Computed values

Crystal, Space group, Functional, Result, measured
wurtzite InP, P63mc, DFT-PBEsol, volumetric mass density 4.770 g/cm3; ⟨dNN⟩ 2.543 angstrom; unit-cell edge length a 4.149 angstrom; c lattice constant 6.810 angstrom; average In-site bond length (4 nearest neighbors) 2.545 angstrom, "InP (P63mc): a = 4.142, c = 6.801 Å (nanostructure, X-ray diffraction); InP (cubic -43m, F-43m): density = 4787 kg/m³"
NiCuGa, P3m1, DFT-PBEsol, volumetric mass density 8.755 g/cm3; ⟨dNN⟩ 2.459 angstrom; unit-cell edge length a 2.660 angstrom; c lattice constant 5.942 angstrom; average Ga-site bond length (12 nearest neighbors) 2.586 angstrom, -
ZnSe, -, DFT-PBEsol, volumetric mass density 5.371 g/cm3; ⟨dNN⟩ 2.438 angstrom; unit-cell edge length a 5.631 angstrom; shortest interatomic distance involving Zn 2.438 angstrom, "density = 5.27 g/cm³ (300 K), a = 5.667 Å (cubic)"
cubic Sc₃YN, "Pm3̄m, #221", DFT-PBEsol, volumetric mass density 4.118 g/cm3; ⟨dNN⟩ 2.478 angstrom; unit-cell edge length a 4.577 angstrom; average Y-site bond length (12 nearest neighbors) 3.236 angstrom, -
PbFCl-type SrFI, -, DFT-PBEsol, volumetric mass density 4.946 g/cm3; ⟨dNN⟩ 2.790 angstrom; unit-cell edge length a 4.211 angstrom; c lattice constant 8.842 angstrom; average I-site bond length (13 nearest neighbors) 3.770 angstrom, a = 4.253 Å
famatinite-type In₀.₂₅Ga₀.₇₅P, -, DFT (r2SCAN), volumetric mass density 4.323 g/cm3; ⟨dNN⟩ 2.384 angstrom; unit-cell edge length a 5.566 angstrom; c lattice constant 11.11 angstrom; average P-site bond length (4 nearest neighbors) 2.410 angstrom, -
cubic ordered Sr₀.₇₅Ca₀.₂₅, "Pm3̄m, #221", DFT-PBEsol, volumetric mass density 2.570 g/cm3; ⟨dNN⟩ 4.105 angstrom; unit-cell edge length a 5.806 angstrom; average distance d_avg from Ca to the 12 nearest atoms 4.105 angstrom; average distance d_avg from Sr to the 12 nearest atoms 4.105 angstrom, -
B2 ScCu, Pm-3m, DFT-PBEsol, volumetric mass density 5.436 g/cm3; ⟨dNN⟩ 2.782 angstrom; unit-cell edge length a 3.212 angstrom; average Cu-site bond length (8 nearest neighbors) 2.782 angstrom, a = 3.257 Å (experimental lattice constant quoted from earlier work)